DFT results

Crystal, Space group, Case, Theory, Remark, Result, measured
Ba4MnGa2S6F4, Cmce, -, DFT (r2SCAN), -, phonon cutoff frequency 407 1/cm; zone-center wavenumber νLO of the highest longitudinal mode 405 1/cm; first moment of the normalized phonon density of states 184 1/cm; Debye characteristic temperature from the first moment of the phonon spectrum 352 K; largest gap in the vibrational density of states (VDOS) 0 1/cm; zero-point vibrational energy (ZPVE) 34.2 meV per atom, -
Bi₄Sc₂Sr₃, C2/m, -, r2SCAN with spin–orbit coupling, "The undoped crystal's own electrons and holes change the coefficient by 10 μV/K or more up to 10¹⁸ per cm³ at 300 K, up to 10²⁰ at 600 K and up to 10²⁰ at 900 K, and the second set's often at heavier doping and lower temperature too. Those values hang on the gap, and on giving electrons and holes the same relaxation time. r2SCAN usually makes a gap too narrow. HSE06 gives these bands a gap of 0.49 eV", "Seebeck coefficient S (undoped, DOS scattering, 300 K) 403 uV/K; Seebeck coefficient S (undoped, DOS scattering, 600 K) 225 uV/K; Seebeck coefficient S (undoped, DOS scattering, 900 K) 158 uV/K", -
double perovskite Ba₂LuNbO₆, -, -, DFT (r2SCAN), has imaginary modes, high-frequency dielectric constant ε∞ 4.54; ionic contribution to the dielectric constant 41.2; n 2.13; n_max − n_min 0.000; below-gap reflectance 0.130; high-frequency polarizability α∞ 19.1 Å³ per formula unit, -
barium tritelluride, P-42₁m, -, r2SCAN+rVV10 and r2SCAN, -, αe 1.07; electron polaron binding energy 15 meV; polaronic electron mass 0.72 m0; mean longitudinal optical phonon energy 13 meV, -
As₂SSe₂, C2/m, electrons, HSE06 with spin–orbit coupling, -, Seebeck coefficient S at T = 300 K and doping concentration 1e+18 cm⁻³ -416 uV/K; Seebeck coefficient S at T = 300 K and doping concentration 1e+19 cm⁻³ -226 uV/K; Seebeck coefficient S at T = 300 K and doping concentration 1e+20 cm⁻³ -71 uV/K; Seebeck coefficient S at T = 300 K and doping concentration 1e+21 cm⁻³ -24 uV/K, -
La2NTeF, I-4m2, at 300 K, DFT (r2SCAN), -, "median group velocity of heat-carrying phonons along the direction of highest thermal conductivity 1.6 km s⁻¹; median phonon lifetime (heat-carrying modes, κ_max direction) 7.0 ps", -
cubic perovskite SrFeO3, Pm-3m, -, DFT (r2SCAN), -, net magnetization 0.8 μ_B/atom, "saturation moment per atom = 0.7 μB (in a saturating field, 4 K, pulsed-field magnetization along [111])"
BaMg2Si2, I4/mmm, -, DFT (r2SCAN), -, energy of the highest-frequency phonon mode 45 meV, -
Ge₂Ir₂La, P4/nmm, -, DFT (r2SCAN), -, "single-axis rms displacement u_rms (La, 298 K) 0.081 Å; single-axis rms displacement u_rms (Ir, 298 K) 0.074 Å; single-axis rms displacement u_rms (Ge, 298 K) 0.076 Å", -
Mn₂O₆Pd, C2/m, at T = 600 K, r2SCAN+U+rVV10, -, cubic-to-harmonic force ratio in percent at classical thermal displacements 18; Γ_4ph as a percentage of Γ_total for heat-carrying phonons 7; percentage contribution of tunneling to thermal conductivity 1, -
LiAgV2O4F4, P2/c, -, r2SCAN with spin–orbit coupling, "The holes are so heavy that they may hop rather than move in bands, which the calculation assumes", intrinsic electron or hole concentration at 900 K 2.5e+16 cm^-3, -
tin sesquioxide, R-3, -, r2SCAN+rVV10, -, average self-force constant of Sn 303 N/m; average self-force constant of O 199 N/m, -
Hf₂O₇Sc₂, C2/m, -, DFT (r2SCAN), -, phonon cutoff frequency 999 1/cm; zone-center wavenumber νLO of the highest longitudinal mode 999 1/cm, -
SiTi₃, P4₂/n, at T = 600 K, DFT (r2SCAN), -, cubic-to-harmonic force ratio in percent at classical thermal displacements 20; Γ_4ph as a percentage of Γ_total for heat-carrying phonons 7; percentage contribution of tunneling to thermal conductivity 10, -
O₆Se₂Y, P2₁/c, -, DFT (r2SCAN), -, "single-axis rms displacement u_rms (Y, 0 K) 0.038 Å; single-axis rms displacement u_rms (Se, 0 K) 0.040 Å; single-axis rms displacement u_rms (O, 0 K) 0.065 Å", -
BCuSe₂, C2/m, -, r2SCAN with spin–orbit coupling, "The undoped crystal's own electrons and holes change the coefficient by 10 μV/K or more up to 10²¹ per cm³ at 300 K, up to 10²¹ at 600 K and up to 10²¹ at 900 K, and the second set's often at heavier doping and lower temperature too. Those values hang on the overlap, and on giving electrons and holes the same relaxation time. r2SCAN can close a real gap", "Seebeck coefficient S (undoped, DOS scattering, 300 K) 16 uV/K; Seebeck coefficient S (undoped, DOS scattering, 600 K) 27 uV/K; Seebeck coefficient S (undoped, DOS scattering, 900 K) 30 uV/K", -